Computed values

ordered Ga0.5Al1.5BP3 in Cm, -4.5% (100) biaxial strain, out-of-plane dimension fixed; HSE06@PBE; theoretical lowest direct bandgap: 1.295 eV
Li2TeO3 (lithium tellurite) in Cmm2; MACE-MPA-0+D3(BJ) (machine-learned potential); volume per atom: 14 Å³/atom; vs expt.: Li2TeO3 (C2/m): volume = 27.53 Å³/atom (diffraction)
wurtzite zinc monoxide in P63mc, ε_[1-100] = +1%, uniaxial; Tersoff (force field); lowest Γ-point phonon frequency excluding acoustic modes (imaginary reported as negative): 131.5 1/cm
TaVS5 (tantalum vanadium sulfide) in P21/m; r²SCAN; enthalpy of formation: -0.8 eV per atom
HfN8Si5 in Pm; SevenNet-0 (machine-learned potential); enthalpy of formation: -1.1 eV per atom
ordered Mg0.5Zn0.5Se in R3m; PBE; lowest Γ-point phonon frequency excluding acoustic modes (imaginary reported as negative): 50.91 1/cm
ZrSi in Cmmm; PBE+D2 (remark: doubtful: it relaxed to a cell whose proportions differ from the given one's by over 8%); DOS within ~0.2 eV of E_F: 0.431 states/eV per atom; energy relative to the Pnma phase: 430.3 meV/atom
KNaNiF4 (potassium sodium nickel fluoride) in I4mm, ε_[110] = -2%, uniaxial; PBEsol; cell length a: 3.944 Å; c-axis length: 12.38 Å; mass density: 3.395 g/cc; average nearest-neighbor distance ⟨d_NN⟩: 2.106 Å; min. Na–1NN distance: 2.400 Å; first-shell Na bond distance (max.): 2.839 Å